Calculated properties

HSE06 hybrid DFT predicts that LaMnO<sub>6</sub>RbW [P2<sub>1</sub>, monoclinic] has a calculated bandgap energy of 3.21 eV.
r2SCAN meta-GGA gives B<sub>2</sub>Ru<sub>5</sub>Ta<sub>2</sub>Zn [P4/mbm, tetragonal] a calculated bandgap energy of 0.00 eV.
HSE06 hybrid DFT gives Y2Pd2O5 [P42/m] a calculated bandgap energy of 2.99 eV.
HSE06 hybrid DFT predicts that AgF<sub>6</sub>YZn [P-31c, trigonal] has a calculated bandgap energy of 4.60 eV.
r2SCAN meta-GGA predicts that SrCmIO<sub>6</sub> [P-31c, trigonal] has a calculated bandgap energy of 2.20 eV.
r2SCAN meta-GGA predicts that HfRh<sub>2</sub>Sb<sub>2</sub>Zr [R3m, rhombohedral] has a calculated bandgap energy of 1.26 eV.
HSE06 hybrid DFT predicts that At<sub>2</sub>Cl<sub>2</sub>Cs<sub>2</sub>Pb [I4/mmm, tetragonal] has a calculated bandgap energy of 2.97 eV.
r2SCAN meta-GGA predicts that RuScTa [I4/mmm, tetragonal] has a calculated bandgap energy of 0.00 eV.
HSE06 hybrid DFT gives high-temperature monoclinic BiO<sub>4</sub>P a calculated bandgap energy of 5.29 eV. As measured, it has a band gap of 4.54 eV (powder, diffuse reflectance).
HSE06 hybrid DFT predicts that TlNiVBr6 [C2] has a calculated bandgap energy of 2.15 eV.
HSE06 hybrid DFT predicts that F<sub>6</sub>GaNaNi [P4<sub>2</sub>nm, tetragonal] has a calculated bandgap energy of 6.46 eV.
HSE06 hybrid DFT predicts that F<sub>8</sub>Mn<sub>3</sub>Zn [C222, orthorhombic] has a calculated bandgap energy of 4.62 eV.
HSE06 hybrid DFT gives Br<sub>6</sub>K<sub>2</sub>S [Fm-3m, cubic] a calculated bandgap energy of 1.91 eV.
r2SCAN meta-GGA predicts that AuCoMn<sub>4</sub>N<sub>2</sub> [P-6m2, hexagonal] has a calculated bandgap energy of 0.00 eV.
r2SCAN meta-GGA predicts that Pt3In8Ga [Pm-3m] has a calculated bandgap energy of 0.00 eV.
HSE06 hybrid DFT gives CrK<sub>3</sub>Pu<sub>2</sub>Se<sub>6</sub> [C2/m, monoclinic] a calculated bandgap energy of 1.24 eV.